Compound, Symmetry, System, Theory, Remark, Result, experiment
SnSiO4, P-421m, -, rigid-ion Morse (force field), -, average volume per atom 10.1 Å3/atom, -
PtPdSi (platinum palladium silicide), "I-4m2, #119", -, LAK, -, density of states N(E) averaged over approximately EF ± 0.4 eV 0.369 states/eV per atom, -
NaCrSe2 (sodium chromium selenide), "R-3m, #166", "(11-20) surface, 7.3 Å thick", r2SCAN, -, ionization energy 4.59 eV, -
α-CsCl, "Pm-3m, #221", -, r2SCAN, -, unit-cell parameter a 4.140 angstrom, "a = 4.11 Å (CsCl type, form stable below 445 C)"
Na2SbNbO6, "Fm-3m, #225", -, SevenNet-0 (machine-learned potential), -, average volume per atom 12.7 Å3/atom, -
CoAuSi2 (cobalt gold silicide), "Pmn2_1, #31", -, PBEsol, -, unit-cell parameter a 3.477 angstrom; length of lattice vector b 5.432 angstrom; unit cell dimension c 5.852 angstrom; density ρ 9.378 g/cc; average nearest-neighbor distance 2.330 angstrom; shortest interatomic distance 2.297 angstrom, -
Mn2Co21B6, Fm-3m, -, PBE, -, density of states N(E) averaged over approximately EF ± 0.4 eV 1.174 states/eV per atom; spin polarisation near the Fermi level -32.34 %; max. atomic spin moment ms 2.802 Bohr magnetons, -
TiSiC2(11-20) surface, "P6_3mc, #186", 6.4 Å thick, optB88-vdW, -, conduction band minimum below the vacuum level 3.71 eV, -
SnSi5C6, "P3m1, #156", "Ge at the Si position (site 2 of 5), 1 of 20 replaced", PBEsol, -, unit-cell parameter a 3.166 angstrom; unit cell dimension c 15.61 angstrom; mean dopant-site bond length (CN = 4) 1.975 angstrom; lattice volume change on a per-atom basis 0.568 %, -
TiTaRu2 intermetallic, "Pmma, #51", "(100) surface, 8.9 Å thick", PBE, -, E_surf 2.18 J m⁻², -
Na2NiAlF7 weberite, -, -, HSE06, -, max. atomic spin moment ms 1.759 Bohr magnetons, "Na2NiAlF7 (phase not stated): ordered moment = 1.1 μB (for Ni, 4.2 K, neutron diffraction)"
Li4GeO4, "Cmcm, #63", "neutral Ge vacancy, 36-atom simulation cell", PBEsol, -, M_tot per cell 4 Bohr magnetons; max. atomic spin moment ms 0.748 Bohr magnetons, -
CaMnFeP2, I-4m2, "(100) surface, 3.8 Å film", PBE, doubtful: it includes the strain energy of another functional's geometry, E_surf 1.93 J m⁻², -
VNi2 intermetallic, -, "(010) thin film, thickness: approx. 7 Å", AM05, -, density of states N(E) averaged over approximately EF ± 0.2 eV 1.303 states/eV per atom, -
α-quartz GeO2, -, -, rigid-ion Morse (force field), -, average volume per atom 16.6 Å3/atom, volume = 13.53 Å³/atom (diffraction)
PtSeTe, "P3m1, #156", "neutral Se on the Te site, 27-atom simulation cell", PBEsol, -, "avg. 1NN radial relaxation around the defect (+ outward, − inward) -0.018 angstrom; largest displacement of a host atom 0.041 angstrom", -